Calculated properties

Within PBEsol, Co4CuPt3 in Cm is found to have an average of the 13 shortest interatomic distances from the Cu site of 2.660 Å. Within vdW-DF-cx, C$_2$H$_3$P in No. 36 is found to have a mean atomic volume of 13 Å³/atom. Within HISS, Bi$_3$S$_4$ in No. 166 (-0.8% (0001) biaxial strain) is found to have a calculated band-gap energy of 0.0 eV. Experiment gives C6H6N2O4S (Cc) a volume of 10.65 Å³/atom (291 K, diffraction). Within MACE-MPA-0+D3(BJ) (machine-learned potential), C$_6$H$_6$N$_2$O$_4$S in No. 9 (remark: doubtful: it relaxed to a cell whose proportions differ from the given one's by over 8%) is found to have a mean atomic volume of 11 Å³/atom.